Simulation summary

At the HSE level, HfCuMgO4 [No. 74] (remark: doubtful: it includes the strain energy of another functional's geometry) shows a formation energy of -2.50 eV per atom. According to LMBJ, Nb2O5 [No. 12] (under +3.38% shear between [100] and [010]) has a conduction-band effective mass of 0.89 m_0. Experimentally, Nb2O5 (α) has an electron mass of 4 m_e (oxygen-deficient, n-type, Seebeck effect). At the PET-OMAD-S (machine-learned potential) level, BiSbSeTe2 [No. 5] shows a min. optical phonon freq. at Γ (imag. as negative) of 30.47 cm-1. According to CHGNet 0.3.0+D3(BJ) (machine-learned potential), CuCNS [No. 186] (-4.5% uniaxial deformation along [11-20]) has a strain energy of -7.983 meV atom⁻¹ and a stress along the uniaxial loading direction (positive for tension) of -0.021 GPa. At the DD-r2SCANH level, Ba3SSe2 [No. 71] (under +4.5% shear between [001] and [100]) shows a calculated Eg (direct) of 3.607 eV. According to HSE, WCu6Al5 [Cmmm] has a volume of 13.5 Å^3/atom. At the PET-OMat-S (machine-learned potential) level, CuPd3Mg4 [No. 166] shows a Voigt–Reuss–Hill shear modulus of 20.75 GPa, a Young's modulus (Voigt–Reuss–Hill average) of 57.63 GPa, a C11 of 142.7 GPa, a C12 of 66.56 GPa, a C13 of 49.69 GPa and a C33 of 160.1 GPa. At the HSE level, MgZnSiAl2 [No. 107] (+2% uniaxial deformation along [110]) shows a near-Fermi-level density of states (DOS, window half-width ≈ 0.2 eV) of 0.274 states/eV per atom. According to r2SCAN+rVV10, C10H4N2S2 [No. 14] (+2% (010) biaxial strain) has a volume of 12.3 Å^3/atom. When unstrained C10H4N2S2 (P21/c) is measured, the volume is 12.86 Å³/atom (293 K, diffraction). According to GGA-PBEsol, Zn2CdSeTe2 [No. 156] (-0.75% uniaxial deformation along [11-20]) has a volume of 27.8 Å^3/atom. According to TM, Sc4As3P [Pm-3m] has a formation energy of -1.46 eV per atom. At the vdW-DF3-opt2 level, NiY5S4 [No. 87] shows a near-Fermi-level density of states (DOS, window half-width ≈ 0.2 eV) of 0.628 states/eV per atom. At the PET-MAD-S 1.6 (machine-learned potential) level, ordered Cd0.2Hg0.8Se0.4Te0.6 [No. 12] shows a formation energy of -0.17 eV per atom. At the MACE-MPA-0 (machine-learned potential) level, PbCu2BeSe4 [No. 39] shows a volume of 22.9 Å^3/atom. According to LDA, C8H9ClN2O3 [No. 2] (remark: doubtful) has a harmonic average of the effective mass of holes over crystal directions of 4.656 m_0. At the HSE level, NbBiO4 [No. 36] (+2% strain along the [100] axis, no transverse cell relaxation) shows a calculated VBM–CBM gap of 3.71 eV. In experiments on unstrained NbBiO4 (phase not stated), the band gap is 3.5 eV. According to N12-SX, SbGa3Se6 [No. 11] (cell parameters taken from SbAs3Se6) has a calculated Eg (direct) of 1.470 eV. At the SOGGA level, ordered Ge0.6Sn0.4Se0.2Te0.8 [No. 44] (+3% (001) biaxial strain) shows a strain energy of 15.66 meV atom⁻¹ and an average in-plane normal stress (+ tensile, − compressive) of 3.034 GPa. According to r²SCAN, NiAg3O6 [Cmmm] (on the lattice of NiCu3O6) has a mean nearest-neighbour distance of 1.885 Å and an average Ag-site bond length (4 nearest neighbors) of 1.916 Å. According to r²SCAN, PtNiCo2La2 [No. 51] (Pmma-type order, 100% pairs of dissimilar atoms) has a near-Fermi-level density of states (DOS, window half-width ≈ 0.4 eV) of 0.740 states/eV per atom, a DOS spin polarization near EF of -26.79 %, a largest local magnetic moment (spin contribution) of 1.649 μB and a configurational energy relative to the ordered Pmma structure containing 0% unlike pairs of -51.36 meV atom⁻¹. According to r2SCAN+rVV10, MoNbTe4 [No. 164] has a formation energy of -0.40 eV per atom. At the DD-r2SCANH level, In2CN2O2 [No. 194] shows a calculated Eg (direct) of 4.096 eV. At the GGA-PBEsol level, Fe2VC [No. 33] (-2.25% uniaxial deformation along [100]) shows a maximum first-shell C–neighbour separation r_max of 2.421 Å and a mean transverse normal strain of 0.824 %. According to LDA, Pt3CdMgSi [No. 160] (remark: doubtful: it includes the strain energy of another functional's geometry) has a formation energy of -0.68 eV per atom.